Pb3Hg3Ba (space group No. 160) was studied in r2SCAN, where its energy width of the hyperbolic regime equals 0.00 eV, its chroma C* equals 3, its L* colour parameter equals 86, its a* equals 0.00, its CIE 1976 colour parameter b* equals 3 and its lowest plasma energy Ep over electric-field directions equals 2.60 eV.

Within isotropic Eliashberg theory in PBEsol, In2Mg (space group No. 139) is found to have an isotropic Eliashberg Tc of 2.0 K.

CrBaTe2 (space group No. 59) was studied in r2SCAN+rVV10, where its largest local moment equals 3.67 μB, its spontaneous magnetization equals 0.35 T, its magnitude of the spin polarisation P at the Fermi energy equals 100 % and its ferromagnetic stabilization energy relative to the lowest competing magnetic order equals 6 meV per magnetic atom.

Within an independent-particle absorption spectrum (r2SCAN+rVV10, shifted to HSE06's gap), rock-salt ScN is found to have an ion-clamped dielectric constant within the independent-particle approximation (IPA) of 8.78, a long-wavelength birefringence in the independent-particle approximation of 0.000, a static refractive index in the independent-particle approximation of 2.96, a difference in optical absorption threshold between polarizations of 0.00 eV and a calculated energy of the absorption threshold above the fundamental gap of 1.09 eV. Experiment gives it a refractive index of 2.46. Experiment gives ScN (Fm-3m) an electronic permittivity of 8.3 (film, spectroscopic ellipsometry).

Within r2SCAN+rVV10, delafossite ScCuO2 (space group No. 166) is found to have a cell volume per atom of 12.6 Å3/atom. In experiments on it, the volume is 12.75 Å³/atom (diffraction).

Within r2SCAN+U, averaged at 300 K, MnAgIO6 (space group No. 149) is found to have a mean hole effective mass mh* of 1.41 m₀.

CoNaRbH5 (space group No. 47) was studied in r2SCAN, where its density ρ equals 2.79 g/cc, its decomposition energy (negative if stable) equals 40 meV atom⁻¹ and its E_coh per atom equals 2.48 eV/atom.

Within PBEsol, AlTi4C2P (space group No. 187) is found to have a phonon-limited electrical resistivity at room temperature in the lowest-resistivity direction of 18.91 μΩ-cm, an electrical resistivity anisotropy ratio (max/min) of 2.18, a phonon contribution to the electrical resistivity at 77 K (Ziman formula) of 1.42 μΩ-cm, a temperature coefficient of the phonon-limited resistivity at room temperature of 0.45 % per K, a Drude scattering time τ at room temperature of 14.3 fs and a DFT-PBEsol intraband plasma frequency of 3.85 eV.